1. SrGa4O7 [C2/c]: a photodiode's simulation (drift-diffusion, with HSE06's gap and AMSET on r²SCAN's bands) (remark: for evenly absorbed light, since the calculation absorbs none) bandwidth (BW) as a photodiode 0.20 GHz, J_sat 38.1 A/cm²
2. ordered ZnSe0.875S0.125 [F-43m]: HSE06 hybrid DFT volume per atom 22.7 A^3/atom
3. La2TeI2 [R-3m]: r2SCAN meta-GGA transport spin polarization (negative if minority spins dominate) 0.00 %, smallest principal plasma frequency 0.27 eV, largest plasma energy ħω_p along any direction 3.36 eV, ρλ 32.1 10⁻¹⁶ Ω m², ρ × λ (best axis) 21.6 10⁻¹⁶ Ω m², square root of the Fermi-surface average of v_F² 4.53 10⁵ m/s
4. perovskite gadolinium scandate: Boltzmann equation in r²SCAN (remark: without scattering by spins) κL,max/κL,min at 300 K (r2SCAN, BTE) 1.17, minimum principal component of κph(300 K) from the BTE at the r²SCAN level 3.78 W/m-K, average lattice thermal conductivity at 300 K from the Boltzmann transport equation with r2SCAN 4.11 W/m-K [experiment: thermal conductivity = 3.5 W/(m K) (350 K, 3-omega)]
5. KBaGdMo3O12 [Cc]: r²SCAN+U bulk modulus 57 GPa
6. Sr2PtAs2 [C2/m]: r2SCAN meta-GGA mass density 6.68 g/cm3, energy above the convex hull of competing phases 46 meV/atom, crystal binding energy relative to isolated atoms 4.17 eV per atom, density of states at the Fermi level 0.34 per eV per atom
7. 4H-silicon carbide [P6_3mc], (11-20) surface: r2SCAN meta-GGA surface energy per unit area 3.04 J/m2 [experiment: SiC (hexagonal, P63mc): mean surface energy = 3 J/m²]
8. Hg3SbBr2Cl [Pm], carriers: both: HSE06 with spin-orbit coupling where it matters electron band mass 0.20 m₀
9. Cu2SnSe2S [Cmc21]: r2SCAN meta-GGA net spin moment 0.00 μB/atom
10. AgCu2SbTe4 [I-42m]: r²SCANh volume per atom 29.4 A^3/atom
11. La2N [R-3m]: optB86b-vdW (remark: the magnetic order is undecided) maximum local magnetic moment 0.03 μ_B, magnetization 0.04 T, absolute spin polarisation at the Fermi level 6 %
12. CdGaSbTe [R3m], temperature: 300: HSE06 hybrid DFT κph at 300 K along the most thermally conductive direction, from the BTE at the HSE06 level 8.64 W/m-K, average isotopically pure lattice thermal conductivity at 300 K (BTE, HSE06) 8.18 W/m-K, four-phonon scattering fraction for heat-carrying phonons at 300 K (BTE, HSE06) 18.0 %, phonon mean free path at which the normalized cumulative κL reaches 0.5 (BTE with HSE06, T = 300 K) 65.2 nm, a-axis lattice thermal conductivity at 300 K (BTE, HSE06) 8.64 W/m-K, HSE06-BTE κl ∥ b at 300 K 8.64 W/m-K
13. Rb4Hf5O12 [P-3m1]: HSE06 hybrid DFT κph at 300 K along the most thermally conductive direction, from the BTE at the HSE06 level 7.16 W/m-K
14. holmium cobaltite [Pnma]: r2SCAN meta-GGA mass density 8.95 g/cm3, energy above the convex hull of competing phases -22 meV/atom
15. AgZn2InTe4 [I-42m]: a model fitted to full electron-phonon transport (PBEsol, on bands fitted to HSE06's, with spin-orbit coupling) maximum n-type power factor 14 μW/(cm K²)
16. Ag2SbTe [P-6m2]: r²SCAN+rVV10 net spin moment 0.00 μB/atom